Computed values

Calculations on Cs2SnI6 (Fm-3m) (-1% biaxial strain in the (001) plane) with PET-MAD-S 1.6+D3(BJ) (machine-learned potential) (remark: without LO-TO splitting) yield a highest Γ-point phonon frequency of 163 cm^-1.

Calculations on HgCl (I4/mmm) with LDA (remark: without LO-TO splitting) yield a highest Γ-point phonon frequency of 271 cm^-1. Experimentally, HgCl (I4/mmm) has a highest zone-centre phonon of 275 cm⁻¹ (Raman scattering).

With optB88-vdW, we obtain for hcp Hf (remark: without LO-TO splitting) a highest Γ-point phonon frequency of 80 cm^-1.

With PET-OMat-S (machine-learned potential), we obtain for MgCoO2 (R-3m, rhombohedral) (remark: without LO-TO splitting) a highest Γ-point phonon frequency of 542 cm^-1.

Calculations on CuAlTi2O6 (R3, rhombohedral) with rigid-ion Morse (force field) (remark: without LO-TO splitting) yield a highest Γ-point phonon frequency of 850 cm^-1.

With MACE-MPA-0 (machine-learned potential), we obtain for PbMn3V4O12 (Im-3, cubic) (remark: without LO-TO splitting) a highest Γ-point phonon frequency of 444 cm^-1.

Calculations on Sc2GaN3 (P-3m1, trigonal) (same cell size and shape as Sc2AlN3) with SevenNet-0 (machine-learned potential) (remark: without LO-TO splitting) yield a highest Γ-point phonon frequency of 683 cm^-1.

Calculations on B2AsSb (P3m1, trigonal) (-2.4% isotropic strain within the (0001) plane) with PBE (remark: without LO-TO splitting) yield a highest Γ-point phonon frequency of 673 cm^-1.

Calculations on ZrTi2NiSi4 (Pm, monoclinic) with PET-OMat-S (machine-learned potential) (remark: without LO-TO splitting) yield a highest Γ-point phonon frequency of 414 cm^-1.

With r2SCAN, we obtain for AlN (F-43m, cubic) (remark: without LO-TO splitting) a highest Γ-point phonon frequency of 663 cm^-1. In experiments on AlN (F-43m), the highest zone-centre phonon is 646 cm⁻¹ (film, infrared spectroscopic ellipsometry).

Calculations on Mg2ZnO3 (P-3m1, trigonal) (uniaxial strain ∥ [0001]: -3%, transverse dimensions constant) with rigid-ion Morse (force field) (remark: without LO-TO splitting) yield a highest Γ-point phonon frequency of 744 cm^-1.

With MACE-MPA-0 (machine-learned potential), we obtain for AgCd2GaO4 (P2/m, monoclinic) (remark: without LO-TO splitting) a highest Γ-point phonon frequency of 472 cm^-1.

With PBEsol+D3(BJ), we obtain for RbBr (Pm-3m) (-2% biaxial strain in the (001) plane) (remark: without LO-TO splitting) a highest Γ-point phonon frequency of 99 cm^-1. Experiment gives RbBr (Fm-3m) a highest zone-centre phonon of 88 cm⁻¹ (film, far-infrared transmission).

With MACE-MPA-0 (machine-learned potential), we obtain for wurtzite GaAs (P63mc) (+3% biaxial strain in the (0001) plane, other dimensions held) (remark: without LO-TO splitting) a highest Γ-point phonon frequency of 224 cm^-1. As measured, GaAs (P63mc) has a highest zone-centre phonon of 267 cm⁻¹ (nanostructure, Raman scattering at room temperature).

Calculations on CaLaAg4Ge4 (C2/m, monoclinic) with PET-OMAD-S (machine-learned potential) (remark: without LO-TO splitting) yield a highest Γ-point phonon frequency of 257 cm^-1.

With PBE, we obtain for Sc4AlN5 (R-3m, rhombohedral) (remark: without LO-TO splitting) a highest Γ-point phonon frequency of 676 cm^-1.